DFT results

HSE06 run on monoclinic VP2 (vanadium diphosphide) in No. 12, -1.6% uniaxial strain parallel to [001] finished: volume = 13 Å³ per atom
PBEsol run on trigonal Mg3Mn3Se4Te2 in No. 156, (0001) plane strained biaxially by +3% (remark: not the ground state) finished: volume = 28 Å³ per atom
vdW-DF3-opt1 run on hexagonal VCoGe in No. 194, (0001) plane strained biaxially by -1.6% finished: volume = 12 Å³ per atom
SevenNet-l3i5 (machine-learned potential) run on hexagonal ZrNi6P4 in No. 187 finished: volume = 12 Å³ per atom
r2SCAN run on orthorhombic MgAgZn in No. 74 finished: volume = 17 Å³ per atom
LDA run on Heusler TiFe2Sn finished: volume = 13 Å³ per atom [experimental value: volume = 14.01 Å³/atom (diffraction)]
SG4 run on triclinic CsSnGaF6 in No. 1, -2.4% uniaxial strain parallel to [001] finished: volume = 18 Å³ per atom
PBEsol run on cubic MoFeCoPb in No. 216 finished: volume = 14 Å³ per atom
PBEsol run on rhombohedral InAl3As2Sb2 in No. 160, at 6 GPa finished: volume = 25 Å³ per atom
HISS run on monoclinic Cu10SnGe in No. 12 finished: volume = 13 Å³ per atom
r2SCAN run on rhombohedral Pb7S2Se3Te2 in No. 160 finished: volume = 39 Å³ per atom
TM run on trigonal Na2Mg2Si2O7 in No. 162 finished: volume = 11 Å³ per atom
rVV10 run on rhombohedral ZrTe2 (zirconium(IV) telluride) in No. 166 finished: volume = 32 Å³ per atom
r2SCAN run on orthorhombic YIn2AlN4 in No. 65 finished: volume = 12 Å³ per atom
MACE-MPA-0 (machine-learned potential) run on hexagonal La2CdCuSi2 in No. 187 finished: volume = 23 Å³ per atom
PBEsol run on CaAg2Ge in R-3m finished: volume = 21 Å³ per atom